monoclinic In2GeSiO7 (Cm, no. 8), +1.2% (010) biaxial strain by SevenNet-l3i5 (machine-learned potential) → volume 13.0 Å3/atom
B2 ScPt by DFT (PBE) → volume 18.0 Å3/atom [observed: volume = 17.48 Å³/atom (diffraction)]
monoclinic GeSi5C5Sn (Cm, no. 8) by DFT (PBE) → volume 13.2 Å3/atom
rhombohedral MgInAlO4 (R3m, no. 160) by DFT (PBE) → volume 11.5 Å3/atom
cubic NbCo (Pm-3m, no. 221), +1% [111] uniaxial strain by DFT (PBEsol) → volume 14.0 Å3/atom
HfZr3S8 (I-42m) by DFT (PBE) → volume 20.9 Å3/atom
Hf6TaC7 (R-3m) by r2SCAN meta-GGA → volume 12.2 Å3/atom
Ti3AlC2 (P63/mmc), +3% uniaxial strain along [11-20] by PET-MAD-S 1.6 (machine-learned potential) → volume 13.0 Å3/atom
monoclinic ZrTi3Ge4Si4 (C2, no. 5), -1% [001] uniaxial strain by DFT (PBE) → volume 15.9 Å3/atom
tetragonal ordered ZnS0.4Se0.6 (I-4m2, no. 119) by optB86b-vdW → volume 21.7 Å3/atom
YCd3 (Fm-3m), at 4 GPa by DFT (PBEsol) → volume 20.8 Å3/atom [observed: YCd3 (Fm-3m) at ambient pressure: volume = 25.45 Å³/atom (diffraction)]
monoclinic HfZr2SiO8 (Pm, no. 6) by r2SCAN meta-GGA → volume 11.5 Å3/atom
tetragonal MgPbO2 (P4/nmm, no. 129), +1.6% [001] uniaxial strain by PET-OMAD-S (machine-learned potential) → volume 18.1 Å3/atom
hexagonal ScAgO3 (P63cm, no. 185) by MACE-MPA-0 (machine-learned potential) → volume 12.7 Å3/atom
orthorhombic ZrSi2O6 (C222, no. 21), at a pressure of 6 GPa by DFT (PBEsol) → volume 16.2 Å3/atom
Pt3NiGeSi3 (Pm) by MACE-MPA-0 (machine-learned potential) → volume 14.8 Å3/atom
hexagonal Ti2MoAlC2 (P63mc, no. 186), -2% (11-20) biaxial strain by PET-OMat-S (machine-learned potential) → volume 12.1 Å3/atom
cubic Sr2FeCuO6 (Fm-3m, no. 225), +1.2% [111] uniaxial strain by CHGNet 0.3.0 (machine-learned potential) → volume 11.9 Å3/atom
SnSi6Ge7 (R3), +0.8% biaxial strain in the (0001) plane by PET-OMat-S (machine-learned potential) → volume 23.2 Å3/atom
trigonal ordered Mg0.5Hg0.5Se (P3m1, no. 156) by DFT (PBE) → volume 28.8 Å3/atom
NbWSe2S2 (P3m1) by PBE+D3(BJ) → volume 19.2 Å3/atom
tetragonal NiCuAl2 (P4/mmm, no. 123) by DFT (PBEsol) → volume 12.2 Å3/atom
trigonal Te (P3121), +2.4% uniaxial strain along [1-100] by MACE-MPA-0+D3(BJ) (machine-learned potential) (remark: doubtful: it relaxed to a cell whose proportions differ from the given one's by over 8%) → volume 30.9 Å3/atom [observed: unstrained Te (P3121): volume = 33.99 Å³/atom (diffraction)]
tetragonal zinc selenide (P4/nmm, no. 129), -3% (001) biaxial strain by PET-MAD-S 1.6+D3(BJ) (machine-learned potential) → volume 21.7 Å3/atom [observed: unstrained ZnSe (F-43m): volume = 22.76 Å³/atom (diffraction)]